AgHF$_{2}$(10$\bar{1}$0) surface (space group R$\bar{3}$m) (film thickness 8.9 Å) was studied in HSE06, where its computed band gap equals 2.73 eV.
Within LDA, rock-salt NaF(001) surface (film thickness 9.0 Å) is found to have a computed band gap of 5.98 eV. When bulk NaF (Fm-3m) is measured, the optical gap is 10.71 eV.
AsP (space group R3m) was studied in r2SCAN+D3(BJ), where its computed band gap equals 0.00 eV. Measurements on AsP (alloy, Cmce) find a band gap of 0.23 eV (FTIR absorption).
LaRhO$_{3}$(100) surface (space group Pnma) (film thickness 11.4 Å) was studied in LDA, where its computed band gap equals 0.00 eV. As measured, bulk LaRhO3 (Pnma) has a band gap of 1.35 eV.
A sheet of Sn3S2Se4 (space group Cm) (2 layers) was studied in HSE06@PBE, where its computed band gap equals 1.32 eV.
chalcopyrite LiInSe$_{2}$(110) surface (film thickness 6.3 Å) was studied in HSE06@PBE, where its computed band gap equals 2.74 eV. When bulk LiInSe2 (Pna21) is measured, the band gap is 2.86 eV.
Within PBE, an ultrathin sheet of Td-WTe$_{2}$ (layer count 1) is found to have a computed band gap of 0.00 eV. In experiments on WTe2 (1T' monolayer, Pmn21), the band gap is 0.06 eV (monolayer, film, ARPES).
Within PBE, norsethite BaMgC$_{2}$O$_{6}$(11$\bar{2}$0) surface (space group R$\bar{3}$m) (film thickness 5.1 Å) is found to have a computed band gap of 3.93 eV.
Within HSE06@PBE, the (10-11) surface of ilmenite-type LiNbO3 (space group R-3) (4.3 Å film) is found to have a computed band gap of 5.05 eV. Measurements on bulk LiNbO3 (R3c) find a band gap of 4.0 eV (approximate value).
Within r²SCAN, ε-Ti$_{2}$N(001) surface (space group P4$_{2}$/mnm) (film thickness 7.5 Å) is found to have a computed band gap of 0.00 eV.
L12 Fe$_{3}$Ga(111) surface (film thickness 6.3 Å) was studied in PBE, where its computed band gap equals 0.00 eV.
In$_{2}$Al$_{2}$N$_{3}$P (space group Cm) was studied in HSE06, where its computed band gap equals 0.60 eV.